Simulation summary

B27 TiSi | WC (remark: doubtful: it includes the strain energy of another functional's geometry) | enthalpy of formation: -0.8 eV atom⁻¹ [measured: formation enthalpy -0.824 eV/atom]
TaWO4 in Cmmm | LDA (VWN) (remark: doubtful: the cell's symmetry or starting geometry may have kept it from a lower structure) | DOS near EF (about ±0.4 eV): 0.416 states/eV per atom
Cl1 H2 Li1 O1 in Cmcm | PBE | cell volume per atom: 12 A^3/atom [measured: volume 11.10 Å³/atom (diffraction)]
Mo1 Nb1 Ru1 Ti1 in F4̄3m, neutral antisite Ru on the Ti sublattice, 32-atom cell | PBEsol | average nearest-neighbor outward relaxation at the defect site: 0.011 Å | max. displacement of host atoms: 0.033 Å